DFT results

LuAgSe2 (P212121, orthorhombic)
functional: r2SCAN
mean atomic volume: 23.9 Å³/atom

zinc-blende CuCl (F-43m)
functional: r2SCAN+rVV10
rigidity modulus: 8 GPa
Young's modulus: 23 GPa
experiment: shear modulus 8.9 GPa, Young's modulus 24.8 GPa

demicheleite-(Cl) (BiSCl) (Pnma)
functional: r2SCAN+D4
calculated band gap: 2.19 eV
experiment: band gap 1.89 eV (experimental value quoted from Springer Materials)

LiV2O4 (Imma, orthorhombic)
functional: r2SCAN+U
ΔHf: -2.49 eV/atom

LISe (LiInSe2) (P-3m1, trigonal)
functional: HSEsol
magnetic moment per atom: 0.00 μB per atom

La3CrAs5 (P63/mcm)
functional: r2SCAN
mean atomic volume: 23.2 Å³/atom

CuGa2PN4 (I-4, tetragonal)
functional: DD-r2SCANH with spin-orbit coupling
bandgap difference (lowest direct − fundamental, DD-r2SCANH): 0.38 eV

CuNi(BO3)F (Pna21, orthorhombic)
functional: r2SCAN+U
mean atomic volume: 9.5 Å³/atom

RbFe2Cl6 (P-6m2)
functional: r2SCAN+U
highest magnetic moment on any atom: 3.88 Bohr magnetons
magnetization: 0.00 T
energy of the lowest non-ferromagnetic order relative to the ferromagnetic state: -2 meV per magnetic atom

tetragonal perovskite potassium trifluorochromate(II)
functional: r2SCAN+rVV10
ΔHf: -2.90 eV/atom

LiBe2AlO4 (I-4, tetragonal)
functional: r2SCAN
ΔHf: -2.90 eV/atom

PaCuAs2 (P4/nmm, tetragonal)
functional: r2SCAN
ΔHf: -0.70 eV/atom

K2NiAs2 (Cmcm, orthorhombic)
functional: r2SCAN+rVV10
ΔHf: -0.53 eV/atom

TlCuMnS2 (P4/nmm, tetragonal)
functional: r2SCAN
magnetic moment per atom: 0.00 μB per atom

La2MoO6 (P-62m, hexagonal)
functional: r2SCAN
theoretical density: 7.35 g cm⁻³
energy above the lowest-energy combination of other phases: 465 meV/atom
E_coh: 6.11 eV/atom

pyrochlore Ca2Os2O7
functional: HSE06
mean atomic volume: 12.2 Å³/atom
experiment: Ca2Os2O7 (Imma): volume 12.22 Å³/atom (diffraction)